r²SCAN+U predicts that iron sesquioxide in P4_122 has a bulk modulus of 173 GPa. When Fe2O3 (hematite, R-3c) is measured, the bulk modulus is 207 GPa (298 K, adiabatic, polycrystalline average).
r2SCAN meta-GGA predicts that MgN4OSc4 in I4/m has a bulk modulus of 198 GPa.
r²SCAN+rVV10 predicts that ordered NiSb0.5P0.5 in Pbcm has a volume of 15 Å³/atom.
r2SCAN meta-GGA gives CSnSr in P2_1/m an energy of formation of -0.5 eV/atom.
r2SCAN meta-GGA gives bismuth trioxide in Cmc2_1 an energy of formation of -1.2 eV/atom. In experiments on Bi2O3 (P21/c), the formation enthalpy is -138 kcal/mol (298 K).
DFT (PBEsol) gives a (010)-oriented surface of Fe3Nb2Ru2Sb5Ti3 in Imm2 a work function of 4.4 eV.
r2SCAN meta-GGA predicts that scandium trifluoride in P-31c has a volume of 14 Å³/atom. In the lab, ScF3 (Pm-3m) shows a volume of 16.15 Å³/atom (300 K, diffraction).
DFT (PBEsol) predicts that ZrFeBi in F-43m has a net moment of 0.3 μB/atom.
HSE06 hybrid DFT predicts that AgCuO2 in C2/m has a calculated band gap of 1.1 eV.
r2SCAN meta-GGA predicts that the (11-22) surface of AlB2-type ZrB2 in P6/mmm has a surface energy of 3.1 J/m2.
HSE06 fit to orders predicts that CrITe in I4_1md (transition: Curie) has a mean-field Curie temperature by the fit to orders in HSE06 of 506 K, a Curie-Weiss temperature by the fit to orders in HSE06 of 506 K, a magnon bandwidth by the fit to orders in HSE06 of 153 meV and a spin-wave stiffness by the fit to orders in HSE06 of 84 meV Å².
r2SCAN meta-GGA predicts that ordered Sn0.25Ge0.25Si0.5 in P-1 (NM calculation) has an energy of formation of 0.1 eV/atom.
r2SCAN meta-GGA gives Fe3GaTi2 in P6_3/mmc an energy of formation of -0.3 eV/atom.
PBEsol+DMFT at 600 K with a fixed double counting gives H12Rh6Y in R-3 a magnetic ions' share of the states at the poorer edge of the gap by DMFT, taken as 0 if there is no gap or a wide band sets it of 0.00 %.
r²SCAN+rVV10 predicts that zinc tin antimonide in Pmma has a net moment of 0.0 μB/atom.
HSE06 hybrid DFT predicts that BaV2O2F8 in P6 (no spin) has an energy of formation of -3.1 eV/atom.